Computed values

With optB86b-vdW, we obtain for Sn$_{2}$SeTe (Pmm2) a volume per atom of 30 Å³/atom. With HISS, we obtain for LiIrS2 (P-3m1) a volume per atom of 16 Å³/atom. Calculations on Ag2CdSnS4 (I-42m) with DFT (LDA) yield a volume per atom of 23 Å³/atom. With DFT-r2SCAN, we obtain for LaNiO$_{3}$ (R$\bar{3}$c) a volume per atom of 11 Å³/atom. Experimentally, it has a volume of 11.25 Å³/atom (diffraction). Calculations on SiGe7O16 (P1) with DFT-PBEsol yield a volume per atom of 13 Å³/atom. With MACE-MPA-0 (machine-learned potential), we obtain for MoNb$_{2}$N$_{3}$ (P6$_{3}$/mmc) a volume per atom of 11 Å³/atom. Calculations on HfSnSe4 (P2/m) with DFT (LDA) yield a volume per atom of 24 Å³/atom. With DFT-HSE06, we obtain for Y6Co4NiPd (I4/mmm) (+2.4% uniaxial strain along [100]) a volume per atom of 21 Å³/atom.